{"compound": "SnGeS2", "system": "2D slab", "method": "DFT (PBE)", "lattice parameter along the a axis [Å]": 3.858, "cell length b [Å]": 4.414, "vertical height h between the lowest and highest atoms [Å]": 8.347}
{"compound": "HfZrS2TeSe", "space_group": "Pm", "system": "substitutional chlorine impurity at the sulfur site (ClS) (site 4 of 4), 1 of 8 replaced", "method": "PBE+D3(BJ)", "lattice parameter along the a axis [Å]": 6.406, "cell length b [Å]": 3.698, "lattice parameter c [Å]": 12.53, "average distance from the impurity site to the 3 nearest atoms [Å]": 2.677, "per-atom volume change ΔV/V0 [%]": -0.017}
{"compound": "Cd3HgSeTe3", "space_group": "R3m", "method": "DFT (LDA)", "lattice parameter along the a axis [Å]": 8.966, "lattice parameter c [Å]": 10.95, "D_calc [g cm⁻³]": 6.533, "average nearest-neighbor distance [Å]": 2.694, "average distance d_avg from Se to the 4 nearest atoms [Å]": 2.652}
{"compound": "WSSe", "space_group": "P-3m1", "system": "P substituting for Se, 12.5% P", "method": "PBE+D3(BJ)", "lattice parameter along the a axis [Å]": 3.219, "lattice parameter c [Å]": 12.26, "average distance from the impurity site to the 3 nearest atoms [Å]": 2.430, "per-atom volume change ΔV/V0 [%]": -1.337}
{"compound": "Fe2Co3Ni3", "space_group": "P-4m2", "system": "Al substituting for Co (next to 4 Co, 4 Fe and 4 Ni), 8.33% Al", "method": "DFT (PBEsol)", "lattice parameter along the a axis [Å]": 3.522, "lattice parameter c [Å]": 6.855, "average distance from the impurity site to the 12 nearest atoms [Å]": 2.503, "per-atom volume change ΔV/V0 [%]": 0.668}
{"compound": "Sc3In2N5", "space_group": "C2/m", "method": "DFT (PBE)", "lattice parameter along the a axis [Å]": 10.77, "cell length b [Å]": 3.255, "lattice parameter c [Å]": 7.925, "D_calc [g cm⁻³]": 5.938, "average nearest-neighbor distance [Å]": 2.257, "conventional unit-cell parameter β [°]": 119.0}
{"compound": "Cd2Zn3Se3Te2", "space_group": "Cm", "system": "substitutional phosphorus impurity at the selenium site (PSe) (next to 4 Zn), 1 of 9 replaced", "method": "DFT (PBEsol)", "lattice parameter along the a axis [Å]": 7.238, "cell length b [Å]": 4.181, "lattice parameter c [Å]": 17.69, "average distance from the impurity site to the 4 nearest atoms [Å]": 2.328, "per-atom volume change ΔV/V0 [%]": -1.366}
{"compound": "Ti5C2N3", "space_group": "C2/m", "system": "substitutional lead impurity at the titanium site (PbTi) (next to 4 C and 2 N), 1 of 15 replaced", "method": "DFT (PBE)", "lattice parameter along the a axis [Å]": 10.15, "cell length b [Å]": 3.064, "lattice parameter c [Å]": 7.518, "average distance from the impurity site to the 6 nearest atoms [Å]": 2.295, "per-atom volume change ΔV/V0 [%]": 3.784}
{"compound": "TiO2", "space_group": "P6422", "system": "substitutional fluorine impurity at the oxygen site (FO), x_F = 16.7%", "method": "DFT (r2SCAN)", "remark": "doubtful", "lattice parameter along the a axis [Å]": 5.759, "lattice parameter c [Å]": 6.230, "per-atom volume change ΔV/V0 [%]": 0.773}
{"compound": "Hf4CN", "space_group": "Cmmm", "system": "substitutional vanadium impurity at the hafnium site (next to 1 C and 2 N), x_V = 12.5%", "method": "DFT (r2SCAN)", "lattice parameter along the a axis [Å]": 7.348, "cell length b [Å]": 7.590, "lattice parameter c [Å]": 3.249, "average distance from the impurity site to the 3 nearest atoms [Å]": 2.108, "per-atom volume change ΔV/V0 [%]": -3.960}
{"compound": "Hf2ZrTiN4", "space_group": "Pmmm", "system": "C substituting for N (next to 4 Hf and 2 Ti), 6.25% C", "method": "DFT (PBEsol)", "lattice parameter along the a axis [Å]": 3.149, "cell length b [Å]": 4.457, "lattice parameter c [Å]": 6.299, "average distance from the impurity site to the 6 nearest atoms [Å]": 2.188, "per-atom volume change ΔV/V0 [%]": 0.504}
{"compound": "AlBNP", "space_group": "P3m1", "system": "substitutional germanium impurity at the aluminum site (GeAl), 1 of 9 replaced", "method": "PBE+D3(BJ)", "lattice parameter along the a axis [Å]": 3.161, "lattice parameter c [Å]": 6.381, "average distance from the impurity site to the 3 nearest atoms [Å]": 1.812, "per-atom volume change ΔV/V0 [%]": -1.339}
{"compound": "Ge2Sc2S5", "space_group": "P-3m1", "method": "rev-vdW-DF2", "lattice parameter along the a axis [Å]": 3.760, "lattice parameter c [Å]": 15.17, "D_calc [g cm⁻³]": 3.534, "average nearest-neighbor distance [Å]": 2.596, "mean interlayer d-spacing [Å]": 15.17}
{"compound": "BiSb3Se2Te4", "space_group": "Cm", "method": "DFT (PBE)", "lattice parameter along the a axis [Å]": 20.99, "cell length b [Å]": 4.272, "lattice parameter c [Å]": 7.406, "D_calc [g cm⁻³]": 6.259, "average nearest-neighbor distance [Å]": 2.979, "conventional unit-cell parameter β [°]": 96.92}
{"compound": "Mo2CoS4", "space_group": "C2/m", "experimental value": "a = 13.091, b = 3.277, c = 5.897 Å (diffraction, on the paper's own axes)", "method": "DFT (PBE)", "lattice parameter along the a axis [Å]": 12.39, "cell length b [Å]": 3.201, "lattice parameter c [Å]": 5.920, "D_calc [g cm⁻³]": 5.904, "average nearest-neighbor distance [Å]": 2.332, "conventional unit-cell parameter β [°]": 114.8}
{"compound": "Sr2ScRuO6", "space_group": "R-3", "method": "DFT (PBE)", "lattice parameter along the a axis [Å]": 5.708, "lattice parameter c [Å]": 13.83, "D_calc [g cm⁻³]": 5.326, "average nearest-neighbor distance [Å]": 2.101, "average distance d_avg from Sr to the 12 nearest atoms [Å]": 2.851}
{"compound": "Hg5S2Se2Te", "space_group": "Imm2", "method": "DFT (PBEsol)", "lattice parameter along the a axis [Å]": 4.342, "cell length b [Å]": 4.342, "lattice parameter c [Å]": 30.35, "D_calc [g cm⁻³]": 7.849, "average nearest-neighbor distance [Å]": 2.629, "shortest interatomic distance [Å]": 2.570}
{"compound": "PtAu", "space_group": "R-3m", "method": "DFT (r2SCAN)", "lattice parameter along the a axis [Å]": 2.831, "lattice parameter c [Å]": 14.12}
{"compound": "HfZr5N6", "space_group": "Pmmm", "system": "O substituting for N (site 4 of 4), 1 in 12", "method": "DFT (PBEsol)", "lattice parameter along the a axis [Å]": 3.210, "cell length b [Å]": 4.538, "lattice parameter c [Å]": 9.659, "average distance from the impurity site to the 6 nearest atoms [Å]": 2.344, "per-atom volume change ΔV/V0 [%]": 0.078}
{"compound": "anti-CdI2-type Ta2C", "system": "substitutional vanadium impurity at the tantalum site, 1 of 18 replaced", "method": "DFT (PBEsol)", "lattice parameter along the a axis [Å]": 3.085, "lattice parameter c [Å]": 4.910, "average distance from the impurity site to the 3 nearest atoms [Å]": 2.091, "per-atom volume change ΔV/V0 [%]": -1.020}
{"compound": "W2MoC3", "space_group": "Cm", "method": "DFT (r2SCAN)", "lattice parameter along the a axis [Å]": 7.592, "cell length b [Å]": 2.916, "lattice parameter c [Å]": 11.58, "D_calc [g cm⁻³]": 13.25, "average nearest-neighbor distance [Å]": 2.197, "conventional unit-cell parameter β [°]": 102.4}
{"compound": "Mo2Se3Te", "space_group": "Pmn21", "method": "PBE+D3(BJ)", "lattice parameter along the a axis [Å]": 3.327, "cell length b [Å]": 13.07, "lattice parameter c [Å]": 5.751}
{"compound": "Ca2NI", "space_group": "R-3m", "experimental value": "a = 3.809, c = 21.795 Å", "method": "DFT (PBEsol)", "lattice parameter along the a axis [Å]": 3.761, "lattice parameter c [Å]": 21.64, "D_calc [g cm⁻³]": 4.154, "average nearest-neighbor distance [Å]": 2.670, "shortest interatomic distance [Å]": 2.477}
{"compound": "Be3ZnO4", "space_group": "I-42m", "system": "under +0.5% of biaxial strain in the (001) plane", "method": "DFT (PBEsol)", "lattice parameter along the a axis [Å]": 4.046, "lattice parameter c [Å]": 7.808}
{"compound": "SnSi5", "space_group": "P3m1", "system": "Sb substituting for Si (site 3 of 5), 1 in 20", "method": "DFT (PBE)", "lattice parameter along the a axis [Å]": 4.055, "lattice parameter c [Å]": 9.816, "average distance from the impurity site to the 4 nearest atoms [Å]": 2.634, "per-atom volume change ΔV/V0 [%]": 2.418}
{"compound": "In2GaAl2P5", "space_group": "R3m", "method": "DFT (PBEsol)", "lattice parameter along the a axis [Å]": 3.976, "lattice parameter c [Å]": 48.82, "D_calc [g cm⁻³]": 3.787, "average nearest-neighbor distance [Å]": 2.394, "average distance d_avg from In to the 4 nearest atoms [Å]": 2.502}
{"compound": "Ga3AlN4", "space_group": "Cm", "method": "DFT (PBEsol)", "lattice parameter along the a axis [Å]": 11.65, "cell length b [Å]": 3.165, "lattice parameter c [Å]": 5.478, "D_calc [g cm⁻³]": 5.441, "average nearest-neighbor distance [Å]": 1.920, "conventional unit-cell parameter β [°]": 118.0}
{"compound": "HfGeO4", "space_group": "I41/a", "system": "substitutional aluminum impurity at the germanium site (AlGe), 1 of 4 replaced", "method": "DFT (PBEsol)", "lattice parameter along the a axis [Å]": 4.849, "lattice parameter c [Å]": 10.39, "average distance from the impurity site to the 4 nearest atoms [Å]": 1.802, "per-atom volume change ΔV/V0 [%]": -0.139}
{"compound": "PbSiS3", "space_group": "R3c", "system": "substitutional bismuth impurity at the silicon site (BiSi), x_Bi = 12.5%", "method": "DFT (PBEsol)", "lattice parameter along the a axis [Å]": 6.657, "lattice parameter c [Å]": 20.98, "average distance from the impurity site to the 3 nearest atoms [Å]": 2.571, "per-atom volume change ΔV/V0 [%]": 0.522}
{"compound": "Mo4STe7", "space_group": "P3m1", "method": "rev-vdW-DF2", "lattice parameter along the a axis [Å]": 3.486, "lattice parameter c [Å]": 27.71}
{"compound": "antiperovskite Y3TlC", "space_group": "Pm-3m", "system": "substitutional germanium impurity at the thallium site (GeTl), 1 of 8 replaced", "method": "DFT (PBEsol)", "lattice parameter along the a axis [Å]": 4.849, "average distance from the impurity site to the 12 nearest atoms [Å]": 3.413, "per-atom volume change ΔV/V0 [%]": -0.783}
{"compound": "LaYH6O6", "space_group": "P-6", "method": "DFT (r2SCAN)", "lattice parameter along the a axis [Å]": 6.414, "lattice parameter c [Å]": 3.674}